Calculated properties

Sr3Ga2P4 [C2/c]; r²SCAN; maximum directional lattice thermal conductivity at 300 K from the Boltzmann transport equation with r2SCAN: 2.59 W/mK
orthorhombic Na2Sr3Pd [Cmmm, No. 65]; r²SCAN; net magnetization: 0.00 μ_B/atom
orthorhombic CsIOF4 [Pnma, No. 62]; r²SCAN+rVV10; net magnetization: 0.00 μ_B/atom
Cd3BeTe4 [P-43m]; Boltzmann equation in r²SCAN; ratio of coherence conductivity κ_c to total lattice thermal conductivity κ_L at 300 K (BTE with the r2SCAN functional): 1.98 %; ratio of largest to smallest principal lattice thermal conductivity at 300 K from the phonon Boltzmann equation at the r²SCAN level: 1.00; worst-direction phonon thermal conductivity k_ph at 300 K (Boltzmann transport, r2SCAN): 4.71 W/mK; mean phonon Γ/ω at 300 K (r2SCAN BTE): 1.18 %; directionally averaged lattice contribution to the thermal conductivity at 300 K (DFT, r2SCAN): 4.7 W/mK
rhombohedral HgBiAs [R3m, No. 160]; HSE06, intrinsic part, bands filled at 300 K; HSE06 SHC: 46 ħ/e S/cm; HSE06 spin Hall conductivity with spin polarization parallel to the spin current: 53 ħ/e S/cm
rhombohedral KSmS2 [R-3m, No. 166]; r²SCAN; ρ: 3.89 g cm⁻³; E_hull (compound itself excluded from the hull): -189 meV per atom
NiInF6 [P-1]; r²SCAN with the gap of HSE06, with independent particles; optical constant k of the film at 193 nm: 0.25; thin-film refractive index (n) at λ = 193 nm: 1.76
Sr2Ti3O8 [C2/m]; DD-r²SCANH with spin-orbit coupling; minimum direct energy gap less the fundamental gap with the dielectric-dependent hybrid DD-r²SCANH: 0.22 eV
orthorhombic Ca2InN [Cmcm, No. 63]; r²SCAN, with independent particles; optical constant k of the film at 365 nm: 2.04; thin-film refractive index (n) at λ = 365 nm: 2.00
SrMgBi2 [I4/mmm]; r²SCAN+rVV10; net magnetization: 0.00 μ_B/atom
MAB phase Mn2AlB2 [Cmmm]; r²SCAN, from the optical spectrum; plasma frequency of the Drude term: 3.83 eV
rhombohedral RaSnO3 [R-3m, No. 166]; r²SCAN; volume: 16.0 Å3/atom
trigonal KIrSe2 [P-3m1, No. 164]; r²SCAN; lattice thermal conductivity along the a axis at 300 K from the Boltzmann transport equation with r2SCAN: 12.26 W/mK; component of the lattice thermal conductivity tensor along b at 300 K (DFT-r2SCAN, BTE): 12.26 W/mK; lattice contribution to the c-axis thermal conductivity at 300 K from Boltzmann transport theory at the r2SCAN level: 2.27 W/mK; phonon mean free path at 50% cumulative lattice thermal conductivity at 300 K (BTE, r2SCAN): 36.7 nm; mean κ_lat at 300 K with no phonon–isotope scattering (r2SCAN phonon BTE): 9.11 W/mK; 4-phonon to total scattering rate ratio for heat-carrying modes (phonon BTE, r2SCAN, 300 K): 8.3 %
monoclinic HoRuSi2 [P21/m, No. 11]; r²SCAN; ρ: 7.67 g cm⁻³; E_hull (compound itself excluded from the hull): 9 meV per atom; density of states at the Fermi level: 0.38 per eV per atom
orthorhombic Ag2CdGeSe4 [Pna21, No. 33]; r²SCAN; G: 14 GPa; tensile modulus: 38 GPa
monoclinic Bi2OF4 [C2/c, No. 15], (100) face; r²SCAN+rVV10; surface formation energy: 0.49 J/m^2
L10 NiCu [P4/mmm, No. 123]; r²SCAN; computed band-gap energy: 0.00 eV
orthorhombic Y7Cu2Te2 [Imm2, No. 44], (013) face; r²SCAN+rVV10; surface formation energy: 1.05 J/m^2
orthorhombic YAu [Cmcm, No. 63]; r²SCAN; volume: 23.8 Å3/atom; vs measured: YAu (Pm-3m): volume = 22.54 Å³/atom (diffraction)
CaPtZn2 [Cmcm], (041) surface; r²SCAN; vacuum work function: 3.48 eV
trigonal Al2V4O9 [P-3c1, No. 165]; an independent-particle absorption spectrum (r²SCAN, shifted to HSE06's gap); computed optical absorption edge minus bandgap: 0.00 eV; 589 nm birefringence: 1.497; index of refraction at 589 nm: 3.19
monoclinic Ba2Pb3O8 [C2/m, No. 12]; HSE06; computed band-gap energy: 2.45 eV
spinel CuCr2Te4, species: O2; r²SCAN; energy liberated on incorporation of O2: 6.38 eV per molecule; O2 uptake by weight in the first reaction step: 7.1 %
trigonal BaSr2MgSi2O8 [P-3m1, No. 164]; HSE06; computed band-gap energy: 6.66 eV